crystal, symmetry, system, experimental value, functional, remark, calculated bandgap energy [eV]
NaLiTaNbO6, C2, -1% biaxial strain in the (100) plane, -, HSE06@PBE, -, 5.85
cubic Laves phase LuCo2, -, -, "band gap = 0 eV (a metal, no gap)", PBEsol, -, 0.00
PbAl2ZrO6, R32, on the lattice of BaAl2ZrO6, -, HSE06@PBE, -, 3.76
B2 ZnEr, -, -, -, r2SCAN, -, 0.00
CaV2As2, P-3m1, -, -, PBE, -, 0.00
LiZnPS4, I-4, at 2 GPa, LiZnPS4 (I-4) at ambient pressure: optical gap = 3.38 eV (at an unstated temperature), HSE06@PBE, -, 3.71
TiGeO4, Cmmm, "+1.6% biaxial strain in the (001) plane, other dimensions held", -, B3LYP, -, 3.05
wurtzite AlN, P63mc, -, "band gap = 6.2 eV (adamantine, 300 K)", B3PW91, -, 6.14
VTi3Si8, Amm2, on the lattice of HfTi3Si8, -, r2SCAN, -, 0.00
Ti2ZrMoC4, C2/m, -0.5% biaxial strain in the (001) plane, -, r2SCAN, -, 0.00
Sb2Se2Te, R3m, "+2% biaxial strain in the (0001) plane, other dimensions held", -, HSE06@PBE, -, 0.28
Y3NbO7, Cmmm, -, -, PBEsol, -, 2.74
Li2BiVO6, R3, on the lattice of Li2BiNbO6, -, PBEsol, -, 0.99
ordered Cs0.5Rb0.5Cl, P-3m1, +3% biaxial strain in the (0001) plane, -, GW (G0W0 from PBE), -, 7.59
FeSi, P63/mmc, started as NiAs type, "FeSi (cubic): band gap = 0.06 eV (approximate, at or below 100 K; gap disappears on warming)", PBE, -, 0.00
cubic perovskite CsHgF3, -, +2.4% biaxial strain in the (001) plane, -, RPBE, -, 0.88
TaNb3N4, C2/m, at 2.5 GPa, -, r2SCAN, -, 0.00
ordered ZnS0.75Se0.25, P3m1, at 3 GPa, -, mBJ, -, 3.27
ordered Mg0.5Zn0.5O, R-3m, "-1.5% biaxial strain in the (0001) plane, other dimensions held", Mg0.5Zn0.5O (alloy): band gap = 4.5 eV (film), r2SCAN, -, 3.78
trigonal Te, -, "+1.6% biaxial strain in the (0001) plane, other dimensions held", "unstrained Te (hexagonal, P3121): band gap = 0.32 eV (electrical conductivity)", rev-vdW-DF2, doubtful: the gap is so narrow that the bands may be crossed or inverted, 0.08
MgSnO2, P4mm, -, -, r2SCAN, -, 1.74
YNbO4, P2/c, -, YNbO4 (C2/c): band gap = 4.1 eV, PBEsol, -, 3.40
LiCaAlF6, P-31c, +2% biaxial strain in the (0001) plane, unstrained LiCaAlF6 (P-31c): optical gap = 11.07 eV (VUV absorption edge at 112 nm), HSE06, -, 9.75
ScGaN2, P3m1, -, -, SCAN, -, 2.52
K2SbNbO6, P4/mmm, at 10 GPa, -, revPBE, -, 0.20
BaHfS3, P63/mmc, -, -, PBE, -, 0.21
H2MnO2, C2/m, -1% uniaxial strain along [100], -, rev-vdW-DF2, -, 0.87
CaHBr, P4/nmm, -1% biaxial strain in the (001) plane, -, HSE06, -, 5.14
Ba2MnVSb4, I-4m2, +3% biaxial strain in the (001) plane, -, PBEsol, not the ground state, 0.00
In4P2AsSb, P-4m2, -0.75% biaxial strain in the (001) plane, -, PW91, -, 0.00
SnCdO2, Cm, Cm order with 100% unlike pairs, -, HSE06@PBE, -, 1.62
La2RuVO6, P4/mmm, at 5 GPa, -, PBE, -, 0.00